Simulation summary

TaNCl (Pmmn) by r2SCAN → mean atomic volume 18.4 Å³/atom
Li5CuS3 (Imm2) by r2SCAN → mean atomic volume 14.9 Å³/atom
LaMnN2 (Pmmn) by r2SCAN → mean atomic volume 13.4 Å³/atom
Pd3AuCd4 (P4/mmm) by r2SCAN → mean atomic volume 17.4 Å³/atom
Ni5In2Si6O20 (P-1) by r2SCAN+U → mean atomic volume 10.3 Å³/atom
pyrochlore lanthanum cerate by r2SCAN → mean atomic volume 15.9 Å³/atom
NaAu3Si (R-3m) by r2SCAN → mean atomic volume 24.1 Å³/atom; vs lab value: NaAu3Si (Pa-3): volume = 17.72 Å³/atom (diffraction)
Fe2O3 (ferric oxide) (Ia-3) by r2SCAN+U → mean atomic volume 10.4 Å³/atom; vs lab value: Fe2O3 (R-3c): volume = 10.06 Å³/atom (diffraction)
NaMn2F6 (Fdd2) by r2SCAN+U → mean atomic volume 14.8 Å³/atom
(SOCl2)2(Cl2) (P2/c) by r2SCAN+D4 → mean atomic volume 25.8 Å³/atom
CrVMo2O6 (R3) by r2SCAN+U → mean atomic volume 11.0 Å³/atom
Pt5Cu4Sb (P-1) by r2SCAN → mean atomic volume 14.3 Å³/atom
Cs2Co2O5 (C2) by r2SCAN+U → mean atomic volume 20.8 Å³/atom
YPaPt2 (Pmn21) by r2SCAN → mean atomic volume 22.3 Å³/atom
Ni4As5Se3 (R3) by r2SCAN → mean atomic volume 16.4 Å³/atom
Na4(N3)I3 (P-3m1) by PBE → mean atomic volume 33.6 Å³/atom
CoGaS3 (Cmc21) by r2SCAN+rVV10 → mean atomic volume 17.4 Å³/atom
LuAgTe2 (P-3m1) by r2SCAN+rVV10 → mean atomic volume 27.7 Å³/atom
NaBeN (P42/mmc) by r2SCAN+rVV10 → mean atomic volume 12.1 Å³/atom
Cs2MgPd3Tl4 (R-3m) by r2SCAN → mean atomic volume 30.4 Å³/atom
HgWO4 (mercury tungstate) (C2/c) by r2SCANh → mean atomic volume 13.6 Å³/atom; vs lab value: volume = 13.47 Å³/atom (295 K, diffraction)
Mg4NiSiH4 (Amm2) by r2SCAN → mean atomic volume 13.3 Å³/atom
Mn3TeCl4 (P3m1) by r2SCAN+U+rVV10 → mean atomic volume 23.6 Å³/atom
Lu3O4F (Cc) by r2SCAN → mean atomic volume 13.5 Å³/atom
LiSr3TaO6 (R-3c) by r2SCAN → mean atomic volume 14.1 Å³/atom
GdAgCuI5 (P21) by r2SCAN → mean atomic volume 36.9 Å³/atom
antiperovskite La3AlC by r2SCAN → mean atomic volume 28.4 Å³/atom
Te4O11F2 (C2/c) by r2SCAN → mean atomic volume 11.3 Å³/atom
KCu2NbS4 (P2) by r2SCAN → mean atomic volume 25.3 Å³/atom
LiHSO4 (lithium hydrogen sulfate) (P21) by PBE → mean atomic volume 13.6 Å³/atom
YAlC (Cmcm) by r2SCAN → mean atomic volume 17.9 Å³/atom
Cs2Hf4O9 (R-3m) by PBE → mean atomic volume 15.9 Å³/atom